DFT results

1. SrNiGeZn$_{2}$ in Cmcm: MACE-MPA-0 (machine-learned potential) volume 19 Å³ per atom
2. Pb3Sn3S4Se2 in P3m1, +2% uniaxial strain along [0001]: N12 volume 26 Å³ per atom
3. ScZrRh$_{2}$ in Fm-3m: GGA-PBEsol volume 17 Å³ per atom
4. WAl in P4/nmm: GGA-PBEsol volume 15 Å³ per atom
5. Sb$_{2}$O$_{2}$S in P2$_{1}$/m: r2SCAN+D3(BJ) volume 21 Å³ per atom
6. MgSn$_{5}$ in Cmmm: r²SCAN volume 26 Å³ per atom
7. Ruddlesden-Popper Ba$_{2}$ZrO$_{4}$, ε$_{biax}$ = -1.5% in the (001) plane: rVV10 volume 17 Å³ per atom; vs observed: unstrained Ba2ZrO4 (I4/mmm): volume = 17.16 Å³/atom (diffraction)
8. Rb$_{2}$NaScCl$_{6}$ in Fm-3m: GGA-PBEsol volume 27 Å³ per atom
9. Ba2CaRuO6 in I4/m: SevenNet-l3i5 (machine-learned potential) (remark: not the ground state) volume 15 Å³ per atom
10. PNO$_{2}$F$_{6}$ in C2/m, under an applied pressure of 1 GPa: SevenNet-l3i5+D3(BJ) (machine-learned potential) volume 12 Å³ per atom
11. Al$_{2}$B$_{4}$N$_{5}$P in R3: GGA-PBEsol volume 9 Å³ per atom
12. HfTi$_{2}$N$_{2}$ in Immm: MS-B86bl volume 12 Å³ per atom
13. BaZnO$_{2}$ in Cmcm: rigid-ion Morse (force field) volume 15 Å³ per atom; vs observed: BaZnO2 (P3121): volume = 16.84 Å³/atom (diffraction)
14. NaYSe$_{2}$ in P-3m1: HSE06 volume 26 Å³ per atom
15. M'-LuTaO$_{4}$: PET-OMat-S (machine-learned potential) volume 13 Å³ per atom; vs observed: volume = 11.92 Å³/atom (diffraction)
16. Ag$_{2}$Ga$_{2}$S$_{3}$Te in C2, ε$_{biax}$ = -1.5% in the (001) plane: LDA volume 22 Å³ per atom
17. W$_{2}$MoSnC$_{4}$ in P3m1: r2SCAN+rVV10 volume 13 Å³ per atom
18. Sc$_{2}$ZrPdPt$_{2}$ in C2/c, ε$_{biax}$ = -1% in the (001) plane: SevenNet-0 (machine-learned potential) volume 19 Å³ per atom
19. SrCaNCl in R3m: r2SCAN+D4 volume 21 Å³ per atom
20. Ti$_{2}$N$_{2}$S in I4/mmm: HSE06 volume 16 Å³ per atom
21. Sc2ZrPt3 in Immm: r²SCAN volume 19 Å³ per atom
22. Co$_{2}$NiCu$_{3}$Sn$_{6}$ in R-3, under an applied pressure of 12 GPa: GGA-PBEsol volume 16 Å³ per atom
23. SrSnSeO$_{6}$ in P312: GGA-PBEsol volume 14 Å³ per atom
24. PbCdBr$_{2}$I$_{2}$ in C2/m: LDA volume 33 Å³ per atom